Calculated properties

monoclinic AuGeI5 (C2/c) was studied in r²SCAN+rVV10, where its cell volume per atom equals 42.7 A^3/atom.
Within r2SCAN, orthorhombic BTa4Te8 (Pbam) is found to have a cell volume per atom of 27.7 A^3/atom. As measured, it has a volume of 25.30 Å³/atom (diffraction).
rhombohedral NiO6SeZn2 (R3) was studied in r²SCAN+U, where its cell volume per atom equals 10.0 A^3/atom.
Within r2SCAN, orthorhombic AsBa2MgP (Cmc21) is found to have a cell volume per atom of 31.7 A^3/atom.
monoclinic O32WY15 (Cm) was studied in r2SCAN, where its cell volume per atom equals 12.8 A^3/atom.
Within r²SCAN+rVV10, rhombohedral Bi2CaTe4 (R-3m) is found to have a cell volume per atom of 34.4 A^3/atom.
Within B3LYP, LuBiO4 (P4/nbm) is found to have a cell volume per atom of 13.0 A^3/atom.
Within r2SCAN, tetragonal CdDy4 (I4/mmm) is found to have a cell volume per atom of 29.3 A^3/atom.
orthorhombic Ge3Pd2Sm3 (Cmcm) was studied in r2SCAN, where its cell volume per atom equals 21.4 A^3/atom.
tetragonal MoO5P (P4/n) was studied in r²SCAN+U+rVV10, where its cell volume per atom equals 11.4 A^3/atom. As measured, MoO5P (Cc) has a volume of 12.23 Å³/atom (300 K, diffraction).
Within r2SCAN, W3B2 (Fddd) is found to have a cell volume per atom of 11.9 A^3/atom.
Within r2SCAN, tetragonal AgPdSc2 (P4/mmm) is found to have a cell volume per atom of 18.9 A^3/atom.
hexagonal AuMg3 (P63cm) was studied in r2SCAN, where its cell volume per atom equals 19.8 A^3/atom. In the lab, AuMg3 (P-3c1) shows a volume of 19.96 Å³/atom (diffraction).
hexagonal Hf2S (dihafnium sulfide) (P63/mmc) was studied in r2SCAN, where its cell volume per atom equals 19.3 A^3/atom.
hexagonal Sn3Ti5 (P63/mcm) was studied in r2SCAN, where its cell volume per atom equals 19.0 A^3/atom. In the lab, Sn3Ti5 (P63/mcm) shows a volume of 19.13 Å³/atom (diffraction).
Within r²SCAN+rVV10, orthorhombic O4Pb2Ti (Pnma) is found to have a cell volume per atom of 17.5 A^3/atom.
Within r2SCAN, rhombohedral Co3Mg2Si (R-3m) is found to have a cell volume per atom of 13.2 A^3/atom.
trigonal BaLi2MgO8P2 (P-3) was studied in r2SCAN, where its cell volume per atom equals 11.1 A^3/atom.
monoclinic Al3CuSc6 (P21/m) was studied in r2SCAN, where its cell volume per atom equals 20.0 A^3/atom.
Within r²SCAN+rVV10, CaPt2Zn2 (I4/mmm) is found to have a cell volume per atom of 18.3 A^3/atom.
Within r2SCAN, tetragonal BCe2Ni2Rh4 (I4/mmm) is found to have a cell volume per atom of 14.7 A^3/atom.
Nb5Se2S2 (C2/m) was studied in r2SCAN, where its cell volume per atom equals 18.0 A^3/atom.
orthorhombic La4Pt4Sr (Pnma) (non-spin-polarized) was studied in r2SCAN, where its cell volume per atom equals 26.5 A^3/atom.
orthorhombic AsO5RbSn (Pna21) was studied in r2SCAN, where its cell volume per atom equals 15.9 A^3/atom.